DFT results

Crystal & Symmetry & System & experiment & Theory & Remark & Result \\
\hline
B$_2$O$_3$ & Cm & NM calculation & B2O3 (P3121): volume = 9.05 Å³/atom (diffraction) & r2SCAN+rVV10 & - & average volume per atom 12.7 Å³ per atom \\
Mn7Al2O10 & P1 & - & - & r2SCAN+U & - & largest local moment 3.97 Bohr magnetons; magnetisation μ$_{0M}$ 0.00 T; FM stabilisation energy against the most favourable competing order -140 meV per magnetic atom \\
NaSi2O4(OH) & P1 & - & - & DFT (r2SCAN) & - & calculated density 2.25 g/cm^3; E$_{coh}$ 5.49 eV per atom \\
La$_3$Ti$_2$O$_4$N$_3$ & I$\bar{4}$m2 & - & - & hybrid DFT (HSE06) & - & formation enthalpy -2.62 eV per atom \\
YNi6Sn6 & P6/mmm & - & - & DFT (r2SCAN) & - & average volume per atom 16.6 Å³ per atom \\
Lu$_2$CoGaO$_6$ & P2$_1$/c & - & - & r2SCAN+U & - & net spin moment 0.00 Bohr magnetons per atom \\
Cs2LiGdI6 & Fm-3m & - & - & DFT (PBE) & - & largest local moment 6.90 Bohr magnetons; magnetisation μ$_{0M}$ 0.00 T; FM stabilisation energy against the most favourable competing order 0.0 meV per magnetic atom \\
LiNi$_2$MnO$_4$ & I4/mcm & - & - & r2SCAN+U & - & largest local moment 3.54 Bohr magnetons; magnetisation μ$_{0M}$ 0.66 T; magnitude of the spin polarization at the Fermi level 77 %; FM stabilisation energy against the most favourable competing order -68 meV per magnetic atom \\
Cs$_2$Co$_2$Te$_2$Cl & I4/mmm & double counting: following, kelvin: 600 & - & PBEsol+DMFT at 600 K & - & magnetic-ion PDOS normalized to the total DOS at the poorer DMFT gap edge (0 when the gap is absent or determined by a wide band) 0.0 % \\
Ca$_6$WMoO$_{12}$ & P$\bar{1}$ & - & - & hybrid DFT (HSE06) & - & computed smallest direct band-gap energy E$_g$,dir 4.13 eV \\
NaGdRu$_4$P$_4$ & P4/mmm & - & - & DFT (r2SCAN) & - & B$_0$ 115 GPa \\
HgC2H6 & Pnnm & - & - & r2SCAN+D3 & - & formation enthalpy -0.04 eV per atom \\
cubic antiperovskite Ni$_3$InC & - & NM calculation & - & DFT (r2SCAN) & - & calculated density 8.90 g/cm^3; E$_{coh}$ 4.84 eV per atom; D(E$_F$) 0.42 per eV per atom \\
Ag3VO4 & C2/c & - & - & DFT (r2SCAN) & - & calculated density 6.30 g/cm^3; formation energy with respect to competing phases -49 meV/atom; E$_{coh}$ 4.34 eV per atom \\
PbCO$_3$ & R3m & - & PbCO3 (Pnma): highest zone-centre phonon = 1477 cm⁻¹ (298 K, Raman spectroscopy) & r2SCAN+rVV10 & without LO-TO splitting & highest Γ-point phonon frequency 1378 1/cm \\
Al(OH)F2 & C2/c & - & - & DFT (r2SCAN) & - & average volume per atom 8.6 Å³ per atom \\
Sr$_2$SnS$_4$ & Pbam & - & - & DFT (r2SCAN) & - & formation enthalpy -1.62 eV per atom \\
Cu$_3$S$_2$ & F$\bar{4}$3m & - & - & DFT (r2SCAN) & - & formation enthalpy -0.25 eV per atom \\
CrF2 & P21/c & - & - & r2SCANh & - & computed E$_g$ 2.95 eV \\
CuFe$_2$Ge$_2$N$_5$ & C2 & - & - & DFT (r2SCAN) & - & formation enthalpy -0.08 eV per atom \\
Eu3SBr4 & Amm2 & - & - & r2SCAN+rVV10 & - & computed smallest direct band-gap energy E$_g$,dir 0.19 eV \\
Tl$_4$V$_2$O$_7$ & P$\bar{3}$m1 & - & Tl4V2O7 (phase not stated): density = 8.21 g/cm³ (292 K) & DFT (PBE) & - & calculated density 6.77 g/cm^3; formation energy with respect to competing phases -1 meV/atom; E$_{coh}$ 4.86 eV per atom \\
LaLuSc$_2$O$_6$ & Pmc2$_1$ & - & - & hybrid DFT (HSE06) & - & computed smallest direct band-gap energy E$_g$,dir 6.12 eV \\
perovskite YTiO$_3$ & - & - & saturation moment per atom = 0.166 μB (single crystal) & r2SCAN+U & - & net spin moment 0.20 Bohr magnetons per atom \\
CrB$_2$O$_4$ & P2$_1$/c & - & - & hybrid DFT (HSE06) & - & electronic band gap at the HSE06 level 4.55 eV \\
Li$_2$ZnIn$_2$S$_5$ & P$\bar{1}$ & - & - & DFT (LDA) & - & average volume per atom 17.1 Å³ per atom \\
FeTiS2I2 & Imm2 & - & - & r2SCAN+rVV10 & - & average volume per atom 25.5 Å³ per atom \\
TaI3Br2 & P63/mmc & - & - & r2SCAN+rVV10 & without LO-TO splitting & highest Γ-point phonon frequency 239 1/cm \\
ThNiP & P6$_3$/mmc & - & - & DFT (r2SCAN) & - & formation enthalpy -1.30 eV per atom \\
V4Si2O11 & P-1 & - & - & r2SCAN+U & - & computed smallest direct band-gap energy E$_g$,dir 0.99 eV \\
half-Heusler GdNiBi & - & - & - & DFT (PBE) & - & largest local moment 6.95 Bohr magnetons; magnetisation μ$_{0M}$ 0.00 T; FM stabilisation energy against the most favourable competing order -4 meV per magnetic atom \\
Cs3Cd2F7 & P4/mmm & - & - & r2SCAN+rVV10 & - & computed E$_g$ 4.39 eV \\